At the r²SCAN level, Cd2HgSSe2 [P3m1] shows a cell volume per atom of 27.9 A^3/atom.
According to r²SCAN+rVV10+SOC, ordered NaTaSe0.5S1.5 [P3m1] (remark: doubtful) has a direction-averaged hole mass m_h (harmonic mean) of 0.612 m_0.
According to PET-OMat-S (machine-learned potential), TaPd [P4/nmm] (-1.5% biaxial strain in the (001) plane) has a cell volume per atom of 16.5 A^3/atom.
According to LDA, Ga2Al2B2Sb5P [C2] has an enthalpy of mixing ΔH_mix from the Imm2 end members GaAlBP3 and GaAlBSb3 of 48.99 meV atom⁻¹.
At the HSE06 level, Sc2GaS [C2/m] shows a calculated energy band gap of 0.00 eV.
At the PBEsol level, ScSbSe [I4/mmm] shows a ΔH_f of -1.06 eV atom⁻¹.
According to HSE06, dimolybdenum carbide (Mo2C) [P-31m] has a ΔH_f of -0.13 eV atom⁻¹. Measurements on Mo2C (hexagonal, P63/mmc) find a formation enthalpy of -11 kcal/mol.
According to r²SCAN-L, CeNi2B2C [I4/mmm] has a density of electronic states g(E) within roughly 0.2 eV on either side of the Fermi level of 1.046 states/eV per atom.
At the PBEsol level, YPtInAl4 [P4/mmm] shows a cell volume per atom of 18.9 A^3/atom.
At the MACE-MPA-0 (machine-learned potential) level, FeB [Cmcm] (-1.2% biaxial strain in the (001) plane) shows an elastic strain energy of 2.286 meV atom⁻¹ and an average of the two in-plane principal stresses (tension taken as positive) of -3.855 GPa.
At the r²SCAN+SOC level, Nb2Ti2CN2 [Imm2] shows a density of electronic states g(E) within roughly 0.2 eV on either side of the Fermi level of 0.453 states/eV per atom.
According to PBEsol, CsAuCdTe2 [Cmme] has a cell volume per atom of 35.3 A^3/atom.
According to r²SCAN, Y2ZrInN [P4/mmm] has a density of electronic states g(E) within roughly 0.2 eV on either side of the Fermi level of 0.589 states/eV per atom, an orientationally averaged unscreened plasma frequency of 3.766 eV, a ħω_p,ab of 3.885 eV, an intraband plasma energy for polarisation parallel to the c axis of 3.515 eV, a bulk resistivity × MFP, directional mean of 15.98 10⁻¹⁶ Ω m² and a (ρλ)_ab of 14.73 10⁻¹⁶ Ω m².
At the r²SCAN level, ordered Sc0.5In0.25Al0.25N [Cmmm] ((100) in-plane biaxial strain of -3%) shows an elastic strain energy of 32.07 meV atom⁻¹ and an average of the two in-plane principal stresses (tension taken as positive) of -15.88 GPa.
According to MACE-MPA-0 (machine-learned potential), LaAu2Zn2B [P4/mmm] has a ΔH_f of -0.20 eV atom⁻¹.
According to GFN1-xTB (tight binding), InGaAlP3 [P3m1] has an incompressibility of 71 GPa.
At the HSE06 level, MgSc2Ga [P4/mmm] shows a calculated energy band gap of 0.00 eV.
According to HSE06, cobalt monosilicide (CoSi) [Pnma] ([010] axis strained uniaxially by -0.5%) (remark: without LO-TO splitting) has a maximum zone-center phonon frequency (no LO-TO splitting) of 470 cm^-1. In the lab, unstrained CoSi (B20 cubic, P213) shows a highest zone-centre phonon of 423.4 cm⁻¹ (single crystal, 40 K, inelastic neutron scattering).
According to SevenNet-0 (machine-learned potential), Be4S3O [P-43m] has a cell volume per atom of 12.2 A^3/atom.
At the PBEsol level, MnCoNiTl [F-43m] shows a magnetic moment per atom of 1.26 μB/atom.
At the PBEsol level, ordered RbCl0.5Br0.5 [P4/mmm] shows a lowest zone-center optical phonon frequency (negative if imaginary) of 35.19 cm^-1, a relative permittivity ε_r (electronic contribution, averaged over directions) of 2.487, a n_∞ (orientational average) of 1.577 and an optical birefringence (extraordinary minus ordinary) of -0.002.
According to optPBE-vdW, Ba2Zn3Si [P-6m2] has a density of electronic states g(E) within roughly 0.2 eV on either side of the Fermi level of 0.579 states/eV per atom.
At the PET-OMAD-S (machine-learned potential) level, LuScB2O6 [R-3] shows an aggregate shear-wave velocity V_S of 3.094 km s⁻¹ and a θ_D from elastic constants of 468.2 K.
At the PET-OMat-S (machine-learned potential) level, TiIrAl5 [P4/mmm] shows an incompressibility of 121 GPa.